First-principles data

CsLuTh3As5 (R3m, no. 160) / GGA-PBE / volume 30 Å³ per atom
Nb3NiSi3 (C2/m) / r²SCAN / volume 15 Å³ per atom
LaIrInGe2 (P4/nmm, no. 129) / r²SCAN / volume 22 Å³ per atom
sodium tungstate (Cmcm, no. 63) / r²SCAN / volume 15 Å³ per atom [expt.: Na2WO4 (Fd-3m): volume = 13.59 Å³/atom (298 K, diffraction)]
LaLuAs (I4/mmm) / r2SCAN+rVV10 / volume 26 Å³ per atom
LaEuRu6B4 (Pmmm, no. 47) / r²SCAN / volume 13 Å³ per atom
BaBe2As2 (I4/mmm, no. 139), NSP calculation / GGA-PBE / volume 20 Å³ per atom
C15 ZrV2 (Fd-3m, no. 227) / r²SCAN / volume 17 Å³ per atom [expt.: volume = 17.15 Å³/atom (diffraction)]
Ac3IrIn (Pm-3m) / r2SCAN+rVV10 / volume 38 Å³ per atom
ordered BSe0.5S0.5 (R-3m, no. 166) / r2SCAN+D4 / volume 15 Å³ per atom
Ba3Sb2O3 (R-3, no. 148) / r²SCAN / volume 32 Å³ per atom
NaSi (C2/c) / r²SCAN / volume 24 Å³ per atom [expt.: volume = 24.23 Å³/atom (293 K, diffraction)]
RaCuN (Cmcm, no. 63) / r2SCAN+rVV10 / volume 23 Å³ per atom
ThMn2Si2 (I4/mmm, no. 139) / GGA-PBE / volume 17 Å³ per atom [expt.: volume = 16.70 Å³/atom (diffraction)]
rock-salt lutetium monosulfide / r²SCAN / volume 19 Å³ per atom [expt.: volume = 18.85 Å³/atom (diffraction)]
NbRhSn (P63/mmc), no spin / r²SCAN / volume 17 Å³ per atom [expt.: NbRhSn (F-43m): volume = 19.21 Å³/atom (diffraction)]
Sm2Pd2Pb (P4/mbm, no. 127) / r²SCAN / volume 23 Å³ per atom [expt.: volume = 22.91 Å³/atom (diffraction)]
Pd2TiAl (P63/mmc), no spin / r²SCAN / volume 15 Å³ per atom
PmIr3Si2 (Imma, no. 74) / r²SCAN / volume 16 Å³ per atom
PdSnF8 (C2, no. 5) / rev-vdW-DF2 / volume 13 Å³ per atom
beta-iron selenide (P4/nmm, no. 129) / r2SCAN+rVV10 / volume 21 Å³ per atom [expt.: volume = 19.66 Å³/atom (295 K, diffraction)]
RbSnBrCl2 (Pnma, no. 62) / r2SCAN+rVV10 / volume 30 Å³ per atom
Na2Hf3Pd5 (P4mm, no. 99) / r2SCAN+rVV10 / volume 19 Å³ per atom
UPt2 (I4/mmm, no. 139) / r²SCAN / volume 20 Å³ per atom [expt.: UPt2 (Cmcm): volume = 18.61 Å³/atom (diffraction)]
LuYAl2O6 (Pmn21, no. 31) / LDA / volume 10 Å³ per atom
Pd2In3Sn (Pn-3m, no. 224) / r²SCAN / volume 22 Å³ per atom
Tl2AlBO4 (R3) / HSE / volume 13 Å³ per atom
CsSnCl3 (R3c) / r2SCAN+rVV10 / volume 34 Å³ per atom [expt.: CsSnCl3 (Pm-3m): volume = 33.35 Å³/atom (diffraction)]
wolframite-type zinc molybdate / r2SCAN+D4 / volume 11 Å³ per atom [expt.: ZnMoO4 (P-1): volume = 14.27 Å³/atom (diffraction)]
Ca5Pt2As (Cmcm, no. 63) / r²SCAN / volume 26 Å³ per atom
rock-salt copper(I) iodide / r2SCAN+D4 / volume 23 Å³ per atom [expt.: CuI (F-43m): volume = 27.74 Å³/atom (diffraction)]
RbAcMo2O8 (I-4, no. 82) / GGA-PBEsol / volume 16 Å³ per atom